{"formula": "Nb6As5P", "sg": "C2", "xc": "PET-OMAD-S (machine-learned potential)", "formation energy per atom [eV per atom]": -0.8}
{"formula": "CoPt", "sg": "Pm-3m", "case": "at a pressure of 6 GPa", "xc": "DFT (PBEsol)", "cell volume per atom [Å³/atom]": 13, "measured": "CoPt (P4/mmm) at ambient pressure: volume = 13.34 Å³/atom (diffraction)"}
{"formula": "Zn6WTeN8", "sg": "Pm", "case": "[001] axis strained uniaxially by +2.4%", "xc": "DFT (PBEsol)", "maximum first-shell bond length around nitrogen [angstrom]": 2.073, "average transverse strain [%]": -0.701}
{"formula": "KBiHf2O6", "sg": "Pmm2", "case": "at 7.5 GPa", "xc": "MACE-MPA-0 (machine-learned potential)", "cell volume per atom [Å³/atom]": 14}
{"formula": "SrZrRu6Si4", "sg": "P6/mmm", "case": "at a pressure of 4 GPa", "xc": "DFT (PBEsol)", "N(E) within ~0.4 eV of E_F [states/eV per atom]": 0.818}
{"formula": "YGaN2", "sg": "P4/mmm", "xc": "DFT (PBEsol)", "arithmetic mean of the Voigt and Reuss shear moduli [GPa]": 107.4, "VRH Young's modulus [GPa]": 266.1, "elastic stiffness coefficient c11 [GPa]": 330.2, "elastic stiffness coefficient c12 [GPa]": 72.40, "elastic stiffness coefficient c13 [GPa]": 105.1, "elastic stiffness coefficient c33 [GPa]": 303.5}
{"formula": "HfGeO4", "sg": "Cmmm", "xc": "DFT (PBE)", "remark": "without LO-TO splitting", "top zone-centre optical mode [1/cm]": 769}
{"formula": "RbNiSiO4", "sg": "Pna21", "xc": "PBE+U", "largest on-site spin moment [μB]": 2.140}
{"formula": "Ca2GaSb", "sg": "Amm2", "xc": "LAK", "cell volume per atom [Å³/atom]": 29}
{"formula": "AgIn", "sg": "P2/m", "xc": "DFT (r2SCAN)", "volumetric mass density [g/cm3]": 8.909, "mean nearest-neighbour (NN) spacing [angstrom]": 2.913}
{"formula": "Ba2ZrSnO6", "sg": "P4/mmm", "xc": "rigid-ion Morse (force field)", "remark": "without LO-TO splitting", "top zone-centre optical mode [1/cm]": 847}
{"formula": "Y3Sc2Al2N7", "sg": "R3m", "case": "-1.5% (0001) biaxial strain, out-of-plane dimension fixed", "xc": "DFT (PBE)", "mean nearest-neighbour (NN) spacing [angstrom]": 2.242, "shortest Y–neighbor distance in the first coordination shell [angstrom]": 2.348, "maximum first-shell bond length around yttrium [angstrom]": 2.358}
{"formula": "Li2LuInI6", "sg": "Fm-3m", "xc": "DFT (PBEsol)", "calculated minimum vertical band gap [eV]": 2.215}
{"formula": "Al2PAs", "sg": "R3m", "xc": "MS2", "m_e* [m0]": 0.32}
{"formula": "Ba2SnTiO6", "sg": "Fm-3m", "case": "at a pressure of 5 GPa", "xc": "DFT (PBE)", "cell volume per atom [Å³/atom]": 13}
{"formula": "Pb2AlTaO6", "sg": "P4/mmm", "xc": "DFT (PBEsol)", "formation energy per atom [eV per atom]": -2.3}
{"formula": "Al2SeS", "sg": "P-6m2", "xc": "PBE+D3(BJ)", "elastic stiffness coefficient c13 [GPa]": 9.61, "elastic stiffness coefficient c33 [GPa]": 37.44, "elastic stiffness coefficient c44 [GPa]": 8.65, "Poisson's ratio (Hill)": 0.251}
{"formula": "GaScBN3", "sg": "Amm2", "case": "fixed GaAlBN3 cell", "xc": "DFT (LDA)", "calculated minimum vertical band gap [eV]": 1.122}
{"formula": "GeSiO4", "sg": "I41md", "case": "+1.5% uniaxial strain along [001]", "xc": "DFT (PBEsol)", "cell volume per atom [Å³/atom]": 9}
{"formula": "AuCuCl2", "sg": "R3m", "case": "at 1.5 GPa", "xc": "DFT (PBE)", "cell volume per atom [Å³/atom]": 21}
{"formula": "CsRbPtI6", "sg": "F-43m", "xc": "CHGNet 0.3.0 (machine-learned potential)", "cell volume per atom [Å³/atom]": 43}
{"formula": "W3Mo3Co7", "sg": "R3m", "xc": "BLYP", "remark": "doubtful: it includes the strain energy of another functional's geometry", "formation energy per atom [eV per atom]": 0.1}
{"formula": "MoSeTe", "case": "sheet, +1% biaxial strain in its plane", "xc": "PET-MAD-S 1.6 (machine-learned potential)", "elastic strain energy [meV atom⁻¹]": 2.405, "avg. in-plane σ_2D (tension > 0) [N/m]": 1.102}
{"formula": "Nb2CN", "sg": "P4/mmm", "case": "ε_biax = +0.5% in the (001) plane", "xc": "DFT (r2SCAN)", "cell volume per atom [Å³/atom]": 11}